First-principles data

We ran DFT-r2SCAN on Rb2TaNbO6 [Pmm2] (at 5 GPa) and found that its volume is 13.0 Å³ per atom. We ran HSE06@PBE on InGa2AlO6 (indium gallium aluminum oxide) [R3, no. 146] and found that its calculated smallest direct gap is 4.468 eV. When cubic gallium monophosphide is calculated with revPBE (remark: without LO-TO splitting), the highest zone-center phonon is 347 cm⁻¹. As measured, GaP (F-43m) has a highest zone-centre phonon of 364.2 cm⁻¹ (far-infrared ellipsometry). We ran r2SCAN+rVV10 on Si3C2Sn [P3m1, no. 156] (remark: doubtful: the k-mesh, or the interpolation on it, may be too coarse) and found that its density of states within about 0.2 eV of the Fermi level is 0.305 states/eV per atom. When Li4CuCoO4 (lithium copper cobalt oxide) [P2/m, no. 10] is calculated with MACE-MPA-0 (machine-learned potential), the shear modulus (Hill average) is 46.99 GPa, the Young's modulus (Hill average) is 118.5 GPa, the Poisson's ratio (Hill average) is 0.260, the longitudinal speed of sound in a polycrystal is 6.302 km/s, the transverse speed of sound in a polycrystal is 3.587 km/s and the elastic Debye temperature is 555.8 K. We ran DFT-PBEsol on Mg2CdZn2Se5 (magnesium cadmium zinc selenide) [Imm2, no. 44] (remark: without LO-TO splitting) and found that its highest zone-center phonon is 330 cm⁻¹. We ran DFT-PBE on NbTaCN [P3m1, no. 156] and found that its density of states within about 0.2 eV of the Fermi level is 0.615 states/eV per atom and its mean Fermi velocity is 3.739 10⁵ m/s. When an isolated sheet of hafnium(IV) sulfide (HfS2) (+2% uniaxial strain along a shortest lattice vector) is calculated with GLLB-SC, the calculated band gap is 2.54 eV. When MoW2Si4Ge2 [C2, no. 5] (-2.4% biaxial strain in the (001) plane) is calculated with LAK, the calculated band gap is 0.24 eV. When 3R-WS2 [R3m] (at 0.5 GPa) is calculated with DFT-r2SCAN, the calculated band gap is 1.09 eV. In the lab, WS2 (3R, R3m) at ambient pressure shows an optical gap of 2.07 eV. We ran r2SCAN+D3(BJ)-ATM on WNbO4 [P-6m2] and found that its volume is 11.9 Å³ per atom. When an isolated sheet of Mo4STe7 is calculated with DFT-PBE (remark: doubtful), the work function is 4.47 eV. We ran DFT-PBE on V2CO [R-3m] (-4.5% biaxial strain in the (0001) plane) and found that its density of states within about 0.2 eV of the Fermi level is 0.615 states/eV per atom, its mean Fermi velocity is 3.628 10⁵ m/s, its energy relative to the unstrained cell is 61.18 meV/atom and its mean in-plane stress, positive in tension is -24.02 GPa. When Be3Cd3S5Se [P3m1, no. 156] is calculated with DFT-r2SCAN, the electron effective mass is 0.28 electron masses. We ran MACE-MPA-0+D3(BJ) (machine-learned potential) on ScAlN2 [P-4m2] and found that its volume is 12.2 Å³ per atom. We ran DFT-PBEsol on MoW2Ge3Si3 [Cm, no. 8] (+1.5% uniaxial strain along [001]) and found that its lattice constant a is 8.015 Å, its lattice constant b is 4.594 Å, its lattice constant c is 8.102 Å, its density is 9.891 g/cm³, its mean distance to the nearest neighbour is 2.628 Å and its shortest distance from W to its first shell of neighbours is 2.628 Å.